Calculated properties

At the hybrid DFT (HSE06) level, rhombohedral Ba3Cr2O8 (R-3m, No. 166) (remark: in its own antiferromagnetic order) shows a net spin moment of 0.00 μB/atom. At the DFT (LDA) level, 1T-ZrSe2 (remark: without LO-TO splitting) shows a highest phonon wavenumber at q = 0 (without LO–TO splitting) of 251 cm-1. Measurements on SnTe (Fm-3m) find a volume of 31.45 Å³/atom (diffraction). At the B3LYP level, cubic SnTe shows an average volume per atom of 34.8 Å3/atom. At the PBE, under hydrostatic pressure level, tetragonal TbPO4 shows a K_0 of 129 GPa. Experiment gives Fe2O3 (R-3c) a smallest direct gap of 2.58 eV (corundum, photoelectrochemical spectral response). According to revPBE, hematite (Fe2O3) has a calculated direct gap E_g^dir of 0.71 eV. In the lab, LuCo3 (R-3m) shows a = 4.955, c = 24.101 Å (PuNi3 type, X-ray diffraction). According to MS2, rhombohedral LuCo3 (R-3m, No. 166) has a unit-cell parameter a of 4.870 Å and a unit-cell parameter c of 23.830 Å. In experiments on Ge (Fd-3m), the highest zone-centre phonon is 300.7 cm⁻¹ (diamond, single crystal, 298 K, Raman scattering). At the r2SCAN+D3 level, Ge (remark: without LO-TO splitting) shows a highest phonon wavenumber at q = 0 (without LO–TO splitting) of 301 cm-1. In the lab, BaGa2Si2O8 (phase not stated) shows a static permittivity of 7.6 (ceramic, at microwave frequency). At the DFT (LDA) level, BaGa2Si2O8 (C2/c) shows a static relative permittivity of 8.3. When KBr (Fm-3m) is measured, the volume is 35.69 Å³/atom (diffraction). At the revTPSS level, rock-salt KBr shows an average volume per atom of 37.3 Å3/atom. As measured, BaTiO3 (Pm-3m) has a band gap of 3.41 eV (thermal gap from high-temperature equilibrium conductivity (above 600 C), conductivity minimum vs PO2). At the B3LYP level, cubic BaTiO3 (Pm-3m) shows a calculated E_g of 3.49 eV. Measurements on CaTiO3 (Pm-3m) find a = 3.85 Å (cubic perovskite, pseudocubic). According to r2SCAN+D3, cubic CaTiO3 has a unit-cell parameter a of 3.840 Å. Experimentally, TeO2 (P41212) has a formation enthalpy of -1.12 eV/atom (298 K). At the DFT (PBE) level, α-TeO2 (P41212, No. 92) shows an E_form of -0.98 eV per atom. Experiment gives FeBr2 (P-3m1) a volume of 25.63 Å³/atom (293 K, diffraction). At the rVV10 level, trigonal FeBr2 (P-3m1, No. 164) shows an average volume per atom of 24.9 Å3/atom. Experiment gives Ni31Si12 (P321) a = 6.671, c = 12.288 Å (diffraction). At the BEEF-vdW level, γ-Ni31Si12 shows a unit-cell parameter a of 6.697 Å and a unit-cell parameter c of 12.346 Å. According to DFT (LDA), half-Heusler TiPtSn (F-43m) has a calculated E_g of 0.81 eV. At the revPBE level, BiMg2VO6 (Pnma) shows an average volume per atom of 14.2 Å3/atom. When Ba(IO3)2·H2O (C2/c) is measured, the volume is 14.91 Å³/atom (diffraction). At the revPBE+D3 level, monoclinic Ba(IO3)2·H2O (C2/c, No. 15) shows an average volume per atom of 15.2 Å3/atom. When Ca2N (R-3m) is measured, the bulk modulus is 45 GPa (synchrotron powder XRD in a diamond-anvil cell at room temperature). According to LDA, Reuss's bound, as under hydrostatic pressure, rhombohedral Ca2N (R-3m, No. 166) has a K_0 of 36 GPa. According to PBEsol, Reuss's bound, as under hydrostatic pressure, orthorhombic Ca2CuO3 (Immm, No. 71) has a K_0 of 117 GPa. At the DFT (PBEsol) level, hexagonal BaV6O11 (P63/mmc, No. 194) (remark: in its own antiferromagnetic order) shows a net spin moment of 0.00 μB/atom. Experimentally, CsInTe2 (I4/mcm) has a band gap of 2.16 eV. At the DFT (PBE) level, monoclinic CsInTe2 (C2/c, No. 15) shows a calculated E_g of 1.36 eV. When YFeO3 (Pnma) is measured, the volume is 11.19 Å³/atom (diffraction). According to vdW-DF3-opt2, orthoferrite YFeO3 has an average volume per atom of 11.2 Å3/atom. Measurements on PbHfO3 (Pbam) find a static permittivity of 390 (300 K, at 100 kHz). According to PBE0, orthorhombic PbHfO3 (Pbam, No. 55) has a static relative permittivity of 98.6. Experimentally, FeCl2 (R-3m) has a volume of 21.91 Å³/atom (diffraction). According to r2SCAN0, CdCl2-type FeCl2 has an average volume per atom of 22.8 Å3/atom. As measured, RbSc(SeO3)2 (P63mc) has a volume of 16.57 Å³/atom (298 K, diffraction). At the r2SCAN0 level, hexagonal RbSc(SeO3)2 (P63mc, No. 186) shows an average volume per atom of 16.6 Å3/atom. At the SCAN level, orthorhombic CsPbI2Br (Pnma, No. 62) shows a calculated direct gap E_g^dir of 2.02 eV. In experiments on BeSiN2 (Pna21), a = 4.977, b = 5.747, c = 4.674 Å (diffraction, on the paper's own axes). According to RPBE, orthorhombic BeSiN2 has a unit-cell parameter a of 5.030 Å, a lattice parameter b of 5.812 Å and a unit-cell parameter c of 4.729 Å. Measurements on FeWO4 (P2/c) find an ordered moment of 4.75 μB (for Fe, 30 K, neutron powder diffraction). According to r2SCAN+D4, ferberite (FeWO4) has a spin magnetic moment of Fe of 3.40 Bohr magnetons. According to PBE+D3, monoclinic CdP4 (P21/c, No. 14) has an E_form of -0.08 eV per atom. Experiment gives Mn2SiO4 (Pnma) a volume of 11.62 Å³/atom (diffraction). At the RPBE level, Mn2SiO4 (Pnma) shows an average volume per atom of 12.7 Å3/atom. At the HSE06, corrected for spin-orbit coupling level, orthorhombic Th2Se5 (Pbcn, No. 60) shows an E_form of -1.73 eV per atom. Experiment gives LiH (Fm-3m) a = 4.083 Å (fcc). According to r2SCAN0, LiH (Fm-3m) has a unit-cell parameter a of 3.993 Å.